First-principles data

HSE predicts that BaHgSn (P-6m2) has a calculated bandgap of 0.0 eV. r²SCAN predicts that tetragonal Cu₂ZnI₄ (#121) (uniaxially strained by +1% along [100]) has a strain energy per atom of 0.203 meV atom⁻¹ and a uniaxial tensile stress (negative in compression) of 0.207 GPa. MACE-MPA-0 (machine-learned potential) gives rhombohedral Sn₂Ge₂SSe₃ (#160) a frequency of the lowest Γ-point optical mode (negative values denote imaginary frequencies) of 41.01 cm^-1. GGA-PBEsol gives hexagonal Ti₂Zn (#194) an in-plane ρλ product of 12.07 10⁻¹⁶ Ω m², a c-axis resistivity–mean free path product of 5.753 10⁻¹⁶ Ω m², a ν_VRH of 0.323, a speed of sound (longitudinal, polycrystalline) of 5.720 km s⁻¹, a polycrystalline transverse sound velocity of 2.926 km s⁻¹ and an elastic Debye temperature θD of 391.0 K. HSE gives trigonal Zr₃C₂ (#164) (+1.5% biaxial strain parallel to (112̄0), zero out-of-plane strain) a density of electronic states g(E) within roughly 0.2 eV on either side of the Fermi level of 0.422 states/eV per atom, a strain energy per atom of 7.360 meV atom⁻¹ and a ⟨σ∥⟩ (tension positive) of 4.856 GPa. GGA-PBEsol gives half-Heusler VCoGe (remark: doubtful) an average electronic part of the relative permittivity of 28.41 and a long-wavelength refractive index n∞ averaged over polarisation directions of 5.330. r²SCAN gives CsMg4Sb3 (P4/mmm) (remark: without LO-TO splitting) an ω_max(Γ) of 277 cm^-1. DD-RSH-CAM gives alpha-CdP₂ a calculated bandgap of 2.1 eV. Experimentally, CdP2 (P43212) has a band gap of 2.02 eV (single crystal, 293 K). vdW-DF-C09 gives cubic RuRhGa₂ (#225) (remark: doubtful) an average vF of 7.530 10⁵ m/s. AM05 gives La3Ge (Pm-3m) a calculated bandgap of 0.0 eV. HSE predicts that tetragonal ZrAu (#129) has a density of electronic states g(E) within roughly 0.2 eV on either side of the Fermi level of 0.399 states/eV per atom and an average vF of 6.191 10⁵ m/s. GAM gives WC-type ZrTe (remark: without LO-TO splitting) an ω_max(Γ) of 204 cm^-1. r²SCAN predicts that tetragonal Sr₂InO₄ (#139) has an atomic volume of 15 Å³/atom. WC predicts that BaPdBiO6 (P312) has a density of electronic states g(E) within roughly 0.2 eV on either side of the Fermi level of 0.966 states/eV per atom. GGA-PBEsol predicts that tetragonal Be₂SnGeAs₄ (#82) (-1% (001) biaxial strain) has an atomic volume of 20 Å³/atom. r²SCAN predicts that RbZnP (P63/mmc) (remark: without LO-TO splitting) has an ω_max(Γ) of 315 cm^-1.